{"formula": "LiAgB2S4", "sg": "I-4", "xc": "DFT-PBEsol", "mean atomic volume [Å3/atom]": 15.1}
{"formula": "MgInAlTe4", "sg": "I-4", "xc": "DFT (LDA)", "mean atomic volume [Å3/atom]": 32.1}
{"formula": "ordered Ge1.5Si1.5N4", "sg": "R3", "case": "-3% uniaxial strain along [0001]", "xc": "PET-MAD-S 1.6 (machine-learned potential)", "mean atomic volume [Å3/atom]": 10.2}
{"formula": "ordered Ta0.25Nb0.75N", "sg": "Cm", "xc": "MACE-MPA-0 (machine-learned potential)", "mean atomic volume [Å3/atom]": 11.0}
{"formula": "AuPdCo6In4", "sg": "P3m1", "xc": "DFT-PBEsol", "mean atomic volume [Å3/atom]": 14.5}
{"formula": "Zr2GeP3", "sg": "P-4m2", "xc": "DFT-r2SCAN", "mean atomic volume [Å3/atom]": 17.4}
{"formula": "cadmium monosulfide (CdS)", "sg": "P63mc", "xc": "DFT-PBEsol", "mean atomic volume [Å3/atom]": 24.8, "measured": "CdS (F-43m): volume = 24.81 Å³/atom (diffraction)"}
{"formula": "Cr4Mo3", "sg": "C2/m", "case": "+2.25% biaxial strain in the (001) plane", "xc": "DFT-r2SCAN", "mean atomic volume [Å3/atom]": 13.6}